MgCu2ZnO4 (space group Pmm2), Pmm2 order with 100% unlike pairs / r²SCAN / volume per atom 10.8 Å³ per atom
Hf2TiRu (space group P4/mmm), -1.5% biaxial strain in the (001) plane / OFR2 / volume per atom 17.7 Å³ per atom
BaCuZn2 (space group Cmcm), +1% biaxial strain in the (100) plane / GGA-PBEsol / volume per atom 22.1 Å³ per atom
Ge3Si10Sn (space group R3m), (0001) in-plane biaxial strain of -1% / PET-OMat-S (machine-learned potential) / volume per atom 21.6 Å³ per atom
K2PdS2 (space group Cmc21) / r²SCAN / volume per atom 24.9 Å³ per atom
SrAg2S2 (space group I41/amd), -0.75% uniaxial strain along [100] / GGA-PBEsol / volume per atom 22.8 Å³ per atom
ordered MnAl0.5Ga0.5 (space group P4/mmm) / GGA-PBEsol / volume per atom 12.7 Å³ per atom
AgF2H (space group R-3m) / PET-OMat-S (machine-learned potential) / volume per atom 14.9 Å³ per atom
rhombohedral graphite (C) (space group R-3m), at 8 GPa / r2SCAN+rVV10 / volume per atom 7.8 Å³ per atom [expt.: C (R-3m) at ambient pressure: volume 8.74 Å³/atom (diffraction)]
silicon disulfide (space group C2221) / r²SCAN / volume per atom 24.0 Å³ per atom [expt.: SiS2 (I-42d): volume 21.34 Å³/atom (diffraction)]
Ba2TiSnO6 (space group P4/mmm), P4/mmm order with 33% unlike pairs / HSE / volume per atom 13.3 Å³ per atom
Ru5Pt2Si2Ge2 (space group P3m1) / PET-OMat-S (machine-learned potential) / volume per atom 15.1 Å³ per atom
C6H7N3O3 (space group P21/c) / PET-OMat-S+D3(BJ) (machine-learned potential) / volume per atom 9.3 Å³ per atom [expt.: volume 9.46 Å³/atom (173 K, diffraction)]
zinc metagermanate (space group Amm2) / HSE / volume per atom 14.4 Å³ per atom
Na2SbScTe4 (space group P2/m) / GGA-PBEsol / volume per atom 29.6 Å³ per atom
CaSe2 (space group C2/c) / MACE-MPA-0 (machine-learned potential) (remark: doubtful) / volume per atom 26.2 Å³ per atom